compound  symmetry  case  measured  theory  result
Na2Se5  C2/m  -  -  GW (G₀W₀@HSE06)  theoretical minimum direct band gap 1.938 eV; median ħω of optical transitions 3.821 eV
Mg6PbO8  Fm-3m  -  -  DD-PBE0  theoretical minimum direct band gap 4.801 eV
Zn6STe5  P3m1  -1.5% (10-10) biaxial strain  -  GW (G₀W₀@PBEsol)  theoretical minimum direct band gap 1.289 eV
CsBiS2  R3m  lattice parameters set to RbBiS2 values  unstrained CsBiS2 (β, CsSbS2 type, P21/c): band gap = 1.43 eV  DD-RSH-CAM  theoretical minimum direct band gap 2.241 eV
C46H54Si2  P-1  external pressure of 2 GPa  -  vdW-DF-C09  theoretical minimum direct band gap 1.223 eV
boron nitride (BN)  P-6m2  -  BN (hexagonal (h-BN), P63/mmc): smallest direct gap = 6.45 eV (film, doped, 300 K, photocurrent excitation spectroscopy)  r2SCAN+rVV10  theoretical minimum direct band gap 5.090 eV
Mg2NiO4  Cmmm  -  -  LDA  theoretical minimum direct band gap 1.123 eV
ScCuS2  R-3m  -  ScCuS2 (P3m1): smallest direct gap = 2.3 eV (optical absorption)  HSE06  theoretical minimum direct band gap 3.225 eV; modulus of rigidity (Hill average) 13.97 GPa; VRH-averaged elastic modulus E 39.23 GPa; single-crystal elastic constant C11 89.79 GPa; single-crystal elastic constant C12 33.14 GPa; single-crystal elastic constant C13 52.16 GPa
Mg4ZnSSe4  P1  -3% [001] uniaxial strain  -  PBEsol  theoretical minimum direct band gap 2.283 eV
LiNbO3-type zinc tin trioxide  R3c  +0.75% (11-20) biaxial strain  unstrained ZnSnO3 (R3c): band gap = 3.4 eV  PBEsol+D3(BJ)  theoretical minimum direct band gap 1.272 eV
tantalum(V) oxide (Ta2O5)  P-1  -  Ta2O5 (Amm2): band gap = 4.0 eV (powder, diffuse reflectance)  QSGW  theoretical minimum direct band gap 6.547 eV
Al4PBiSb2  I-42m  -  -  DD-r2SCANH  theoretical minimum direct band gap 1.297 eV